First-principles data

* Au₈Ir (I4/mmm, no. 139): PET-OMAD-S (machine-learned potential) elastic stiffness constant C44 38.46 GPa, Poisson's ratio (Voigt–Reuss–Hill average) 0.428
* Cd₂OSe (Cmc2₁, no. 36), (110) slab, 7.2 Å thick film: r2SCAN (remark: doubtful: the cells may differ in a second way, such as a distortion that only some of them made, so their differences needn't come from the stated change) specific surface energy 0.34 J m-2
* CuTaTi (P4/nmm, no. 129): HSEsol calculated band-gap energy 0.00 eV
* CrWNb₂C₂ (P4mm, no. 99), neutral W-site vacancy, 24-atom cell, chemical potentials of the pure elements: r2SCAN formation energy E_f 3.09 eV
* Zn₇PtSr₂ (P4̄m2, no. 115), neutral Zn-site vacancy (site 5 of 5), 30-atom cell, chemical potentials of the pure elements: SevenNet-0 (machine-learned potential) formation energy E_f 0.36 eV
* InRbPo (Cmcm, no. 63): MS0 (remark: doubtful: it includes the strain energy of another functional's geometry) E_f -0.55 eV per atom
* Ti₆C₅O (C2/m, no. 12): PBEsol+DMFT maximum long-time d-shell magnetic moment in the paramagnetic phase 0.028 Bohr magnetons, largest instantaneous d-shell magnetic moment 1.495 Bohr magnetons, quasiparticle mass enhancement 1.099
* PdIr₂Fe (R3m, no. 160), (112̄0) slab, 4.0 Å thick film: PBEsol total magnetic moment per atom 0.72 Bohr magnetons per atom
* Pd2CuSn4 (R-3m), (10-11) surface, 7.4 Å film: r2SCAN average DOS within approximately ±0.2 eV of the Fermi level 0.375 states/eV per atom
* Mo₃Ta₅ (Pmm2, no. 25), W substituting for Mo (next to 2 Mo and 6 Ta), site fraction 1/12: PBEsol substitutional energy 0.17 eV
* Ga4TeS3 (P3m1), neutral Te-on-S antisite (site 1 of 3), 32-atom cell: DSH calculated largest gap near E_F 1.339 eV, calculated energy gap between occupied and unoccupied states 1.339 eV
* Rh₃Pu (Pm3̄m, no. 221), (111) slab, 11.4 Å thick film: MACE-MPA-0 (machine-learned potential) specific surface energy 1.55 J m-2
* CdMg₂CaTeSe₃ (Immm, no. 71): PBEsol (remark: doubtful) mean electronic dielectric constant ε_∞ 8.274, directionally averaged long-wavelength refractive index 2.877
* scandium digermanide (Cmcm, no. 63), (001) slab, 7.6 Å thick film: r2SCAN+SOC work function 4.21 eV
* AlAuClBr₃, Se substituting for Br (site 2 of 3) in a sheet, site fraction 1/18: HSE06 calculated largest gap near E_F 2.554 eV, calculated energy gap between occupied and unoccupied states 1.828 eV, total spin magnetic moment of the cell 1 Bohr magnetons, largest local magnetic moment (spin contribution) 0.433 Bohr magnetons
* In₂Ca₂SrGe (Cmcm, no. 63), neutral In-site vacancy, 36-atom supercell: r2SCAN average DOS within approximately ±0.4 eV of the Fermi level 0.454 states/eV per atom
* calcium metagermanate (R3̄, no. 148), (112̄0) slab, 7.7 Å thick film: LDA electron affinity 3.32 eV
* NiScSi₃ (Cmmm, no. 65), neutral Si-site vacancy (site 3 of 3), 50-atom cell, chemical potentials of the pure elements: r2SCAN formation energy E_f 2.32 eV
* hafnium disulphide (R3̄m, no. 166): HSEsol calculated band-gap energy 1.75 eV; vs observed: HfS2 (CdI2-type layered hexagonal, P-3m1): band gap 2.01 eV (single crystal, 300 K, optical absorption)
* Cu₅Pd₂Rh (I4/mmm, no. 139), neutral Pd-site vacancy, 32-atom supercell: PBEsol average DOS within approximately ±0.4 eV of the Fermi level 0.928 states/eV per atom
* AlIn₄P₄As (Imm2, no. 44): HSE06 calculated largest gap near E_F 1.526 eV, calculated energy gap between occupied and unoccupied states 1.526 eV
* Nb₃TeCl₇, two-dimensional crystal: HSE12 calculated largest gap near E_F 2.019 eV, calculated energy gap between occupied and unoccupied states 2.019 eV
* D024 Pt₃Ti, Ca substituting for Pt (site 2 of 2), site fraction 1/24: PBEsol average DOS within approximately ±0.4 eV of the Fermi level 0.596 states/eV per atom
* Mg3Gd (Fm-3m): PBEsol (remark: not the ground state) average DOS within approximately ±0.2 eV of the Fermi level 0.730 states/eV per atom, Fermi-surface average of v_F 3.917 10⁵ m/s, spin polarisation in the vicinity of the Fermi level -29.15 %, largest local magnetic moment (spin contribution) 7.090 Bohr magnetons
* Au₃Pt₂Y₃ (P31m, no. 157), Gd substituting for Y, site fraction 1/9: PBEsol average DOS within approximately ±0.4 eV of the Fermi level 0.578 states/eV per atom, spin polarisation in the vicinity of the Fermi level -1.78 %, total spin magnetic moment of the cell 7.099 Bohr magnetons, largest local magnetic moment (spin contribution) 6.962 Bohr magnetons
* Sc5Co2Ag (Fmmm), Pd substituting for Ag, 1 in 4: vdW-DF3-opt1 substitutional energy -1.23 eV
* In₂PdSr₂ (C2/m, no. 12): HSEsol calculated band-gap energy 0.00 eV
* In₃Rh₂Hf₃ (P31m, no. 157), neutral Rh-on-Hf antisite defect, 48-atom cell, chemical potentials of the pure elements: r2SCAN formation energy E_f 1.39 eV
* Au₂GeSb (R3̄m, no. 166): SevenNet-0 (machine-learned potential) (remark: doubtful: it relaxed to a cell whose proportions differ from the given one's by over 8%) volume 21.7 Å³/atom
* ferroferric oxide (I4₁/amd, no. 141), Si substituting for Fe (4-fold site), site fraction 1/12: LDA (remark: doubtful: it includes the strain energy of another functional's geometry) substitutional energy -4.79 eV
* Zr₄CSb₂As, thin film exposing the (112̄0) face, roughly 7 angstroms thick: HSE03 work function 3.98 eV
* Nb₃Ta₂C₄ (C2/m, no. 12), neutral native Nb interstitial, 27-atom cell, chemical potentials of the pure elements: PET-OMat-S (machine-learned potential) formation energy E_f 6.72 eV